Calculated properties

Q: What does MACE-MPA-0+D3(BJ) (machine-learned potential) give for YLuCd₂P₂O₂ (space group P2/m, #10) (remark: without LO-TO splitting)?
A: The ω_max(Γ) is 476 1/cm.

Q: What does DFT-PBEsol give for CdBiAsO₅ (space group P-1, #2)?
A: The volume per atom is 14.5 Å3/atom.

Task: estimate the DFT (LDA) result for Cu₃GeO₄ (space group I-42m, #121).
Answer: N(E) within ~0.2 eV of EF 0.750 states/eV per atom, spin polarisation in the vicinity of the Fermi level -51.57 % and largest single-site spin moment (m_max) 0.253 μ_B

Task: estimate the PET-OMat-S (machine-learned potential) result for intermetallic Cr₂Ir₂CoNi (space group Pm, #6).
Answer: volume per atom 12.2 Å3/atom

Q: What does DFT-PBEsol give for intermetallic Hf₂Co₂Ag (space group P4/mbm, #127)?
A: The single-crystal elastic constant C33 is 200.6 GPa, the single-crystal elastic constant C44 is 72.63 GPa, the polycrystalline Poisson's ratio ν (Hill average) is 0.342, the longitudinal sound speed in the polycrystalline material is 4.372 km s⁻¹, the aggregate shear-wave velocity VS is 2.144 km s⁻¹ and the elastic-constant Debye temperature TD is 287.6 K.

Task: estimate the MACE-MPA-0 (machine-learned potential) result for MgAu5 (space group P-62m).
Answer: volume per atom 18.0 Å3/atom

Q: What does DFT (LDA) give for AgCuSe6 (space group C2/m)?
A: The calculated band gap is 0.00 eV.

Q: What does DFT-r2SCAN give for intermetallic MgScIr₄ (space group F-43m, #216)?
A: The lattice parameter along the a axis is 7.336 angstrom, the mass per unit volume is 14.10 g/cm3, the average nearest-neighbor distance is 2.741 angstrom, the shortest Ir–X distance (X in the first shell) is 2.590 angstrom and the distance from Ir to its farthest first-shell neighbor is 2.597 angstrom.

Task: estimate the r2SCAN+rVV10 result for Mo₃VSe₄Te₄ (space group Pm, #6).
Answer: lattice parameter along the a axis 5.935 angstrom, unit cell dimension b 3.432 angstrom, unit-cell edge length c 13.74 angstrom, mass per unit volume 6.919 g/cm3, average nearest-neighbor distance 2.574 angstrom and conventional unit cell angle β 92.37 degrees

Task: estimate the DFT-r2SCAN result for KPbTa₂O₆ (potassium lead tantalum oxide) (space group Fm-3m, #225).
Answer: volume per atom 13.0 Å3/atom

Task: estimate the optB88-vdW result for delta-tantalum(III) nitride.
Answer: N(E) within ~0.2 eV of EF 0.428 states/eV per atom and average vF 9.600 10⁵ m/s

Q: What does EAM (force field) give for B2 cobalt monoaluminide?
A: The bulk elastic modulus is 131 GPa.
Measurements on CoAl (Pm-3m) find a bulk modulus of 162 GPa.